C7H14O2Cl2 (P1): calculated and measured properties

Volume
- measured: 9.83 Å³/atom (173 K, diffraction)
- calculated, r2SCAN+rVV10: 9.31 Å³/atom